Computed values

MgLaYO4 [Aem2] by MACE-MPA-0 (machine-learned potential) (remark: without LO-TO splitting) -> highest phonon wavenumber at q = 0 (without LO–TO splitting) 636 cm⁻¹
Ag₃HfF₇ [Cm], +2.4% uniaxial strain along [100] by DFT-PBEsol -> V/N 14 Å3/atom
Ni₇Ge [P6̄m2], +3.6% biaxial strain in the (0001) plane by rVV10 -> total magnetic moment per atom 0.4 μB per atom
SnGaSiN₃ [Cc] by HSE06+BSE -> optical reflectivity at a wavelength of 589 nm 26.14 %, n at 589 nm 3.092
BeCu₂GeS₄ [Ama2] by DFT-r2SCAN -> enthalpy of formation -0.6 eV atom⁻¹
Co₂Pt₂Ni₃ [C2/m], +2.4% uniaxial strain along [010], other dimensions held by DFT-r2SCAN -> density of electronic states g(E) within roughly 0.2 eV on either side of the Fermi level 0.817 states/eV per atom, spin polarization around the Fermi energy -64.91 %, largest atomic spin magnetic moment 2.110 Bohr magnetons, energy difference ΔE with respect to the unstrained lattice 5.702 meV/atom, tension-positive uniaxial stress 6.224 GPa
ordered In₀.₅Ga₀.₅Al₅N₅As [P1], +2% uniaxial strain along [100] by MACE-MPA-0 (machine-learned potential) -> V/N 13 Å3/atom
CoCu2 [P-3m1] by DFT (LDA) -> μ_orb of the most magnetic element 0.074 Bohr magnetons
Co₂Pt [P3̄m1], -1% biaxial strain in the (0001) plane by DFT-PBEsol -> density of electronic states g(E) within roughly 0.2 eV on either side of the Fermi level 0.816 states/eV per atom, average vF 4.100 10⁵ m/s, spin polarization around the Fermi energy -58.78 %, largest atomic spin magnetic moment 1.746 Bohr magnetons, μ_orb of the most magnetic element 0.083 Bohr magnetons, average in-plane stress (σxx + σyy)/2 (tensile > 0) -5.649 GPa
Ni9ZnAs2 [P4/mmm] by DFT-PBEsol -> density of electronic states g(E) within roughly 0.4 eV on either side of the Fermi level 0.845 states/eV per atom, Voigt–Reuss–Hill shear modulus 84.41 GPa, Young's modulus E in the Hill approximation 223.2 GPa, C11 292.9 GPa, C12 167.4 GPa, C13 169.6 GPa
NaAgMnTe2 [Cm], at 0.5 GPa by PBEsol+DMFT -> long-time d-shell moment in the paramagnet (maximum over sites) 4.807 Bohr magnetons, largest instantaneous d-electron local moment 4.828 Bohr magnetons
scheelite-type yttrium orthovanadate, at 6 GPa by DFT-PBEsol -> V/N 11 Å3/atom; vs measured: YVO4 (I41/amd) at ambient pressure: volume = 13.28 Å³/atom (diffraction)